Computed values

Cd2SSe [R-3m], (11-20) surface plane, 5.9 Å thick layer
functional: DFT (PBE)
WF: 4.94 eV

zinc blende BP
functional: AM05
remark: doubtful: it includes the strain energy of another functional's geometry
formation enthalpy: -0.44 eV/atom
measured: formation enthalpy -115.5 kJ/mol, or -0.5984 eV/atom (298 K, fluorine combustion calorimetry)

ScAgGe, slab cut parallel to the (10-10) plane, thickness t ≈ 8 Å (ordered-cell indices), Cd substitution at the outermost Ag sites
functional: DFT (PBEsol)
DOS within ~0.2 eV of EF: 0.716 states/eV per atom

GaAlO3 [R-3], (11-20) surface plane, 4.9 Å thick layer
functional: HSE06@PBE
E_vac − E_CBM: 4.50 eV

GaAl2N3 [Cm]
functional: PBE+D3
formation enthalpy: -1.20 eV/atom

Co3Pd [Pmmm], (110) surface, 8.3 Å film
functional: DFT (PBE)
remark: doubtful: it includes the strain energy of another functional's geometry
γ_surf: 1.73 J/m²

MnFeCo2P2 [Pmn21]
functional: DFT (PBEsol)
atomic volume: 10.7 Å³ per atom

Al5InN6 [C2/m]
functional: PBE0@PBE
calculated Eg: 5.39 eV